Computed values

1. W2O5 (C2/c): the learned potential PET-MAD, at its own relaxed structure and not DFT's volume in a learned potential, at its own relaxed structure 11.74 Å³ per atom, formation energy in a learned potential, at its own relaxed structures -2.205 eV per atom, energy above rivals in a learned potential, at its own relaxed structures 50 meV per atom; vs observed: W2O5 (phase not stated): formation enthalpy = -1402.6 kJ/mol (298 K)
2. monoclinic Cu<sub>2</sub>ZrO<sub>5</sub> (#9): the learned potential PET-MAD, at its own relaxed structure and not DFT's volume in a learned potential, at its own relaxed structure 11.32 Å³ per atom, formation energy in a learned potential, at its own relaxed structures -1.612 eV per atom, energy above rivals in a learned potential, at its own relaxed structures 198 meV per atom
3. orthorhombic PtTaTe<sub>4</sub> (#31): the learned potential PET-MAD, at its own relaxed structure and not DFT's volume in a learned potential, at its own relaxed structure 28.61 Å³ per atom, formation energy in a learned potential, at its own relaxed structures -0.382 eV per atom, energy above rivals in a learned potential, at its own relaxed structures 62 meV per atom
4. rhombohedral Al<sub>2</sub>W<sub>2</sub>O<sub>9</sub> (#167): the learned potential PET-MAD, at its own relaxed structure and not DFT's volume in a learned potential, at its own relaxed structure 10.01 Å³ per atom, formation energy in a learned potential, at its own relaxed structures -2.646 eV per atom, energy above rivals in a learned potential, at its own relaxed structures 46 meV per atom
5. monoclinic MoIrAl<sub>3</sub> (#8): the learned potential PET-MAD, at its own relaxed structure and not DFT's volume in a learned potential, at its own relaxed structure 15.34 Å³ per atom, formation energy in a learned potential, at its own relaxed structures -0.399 eV per atom, energy above rivals in a learned potential, at its own relaxed structures 252 meV per atom
6. triclinic La<sub>8</sub>Rh<sub>13</sub>C<sub>6</sub> (#1): the learned potential PET-MAD, at its own relaxed structure and not DFT's volume in a learned potential, at its own relaxed structure 17.23 Å³ per atom, formation energy in a learned potential, at its own relaxed structures -0.441 eV per atom, energy above rivals in a learned potential, at its own relaxed structures 167 meV per atom
7. monoclinic Ba<sub>2</sub>NiGe<sub>2</sub>P<sub>5</sub> (#5): the learned potential PET-OMATPES, at its own relaxed structure and not DFT's volume in a learned potential, at its own relaxed structure 25.03 Å³ per atom, formation energy in a learned potential, at its own relaxed structures -0.495 eV per atom, energy above rivals in a learned potential, at its own relaxed structures 249 meV per atom
8. monoclinic Pt<sub>2</sub>VTe<sub>2</sub> (#11): the learned potential PET-OMATPES, at its own relaxed structure and not DFT's volume in a learned potential, at its own relaxed structure 23.84 Å³ per atom, formation energy in a learned potential, at its own relaxed structures -0.338 eV per atom, energy above rivals in a learned potential, at its own relaxed structures 200 meV per atom
9. RhGaSb (Cmce): the learned potential PET-MAD, at its own relaxed structure and not DFT's volume in a learned potential, at its own relaxed structure 18.57 Å³ per atom, formation energy in a learned potential, at its own relaxed structures -0.355 eV per atom, energy above rivals in a learned potential, at its own relaxed structures 202 meV per atom
10. BaTeO3 (Cm): the learned potential PET-MAD, at its own relaxed structure and not DFT's volume in a learned potential, at its own relaxed structure 18.21 Å³ per atom, formation energy in a learned potential, at its own relaxed structures -1.984 eV per atom, energy above rivals in a learned potential, at its own relaxed structures 104 meV per atom; vs observed: BaTeO3 (P21/m): volume = 18.76 Å³/atom (diffraction)
11. cubic Sr<sub>2</sub>OS<sub>2</sub> (#216): the learned potential PET-MAD, at its own relaxed structure and not DFT's volume in a learned potential, at its own relaxed structure 23.61 Å³ per atom, formation energy in a learned potential, at its own relaxed structures -2.400 eV per atom, energy above rivals in a learned potential, at its own relaxed structures 68 meV per atom
12. hexagonal HfRu<sub>2</sub> (#194): the learned potential PET-MAD, at its own relaxed structure and not DFT's volume in a learned potential, at its own relaxed structure 16.10 Å³ per atom, formation energy in a learned potential, at its own relaxed structures -0.406 eV per atom, energy above rivals in a learned potential, at its own relaxed structures 178 meV per atom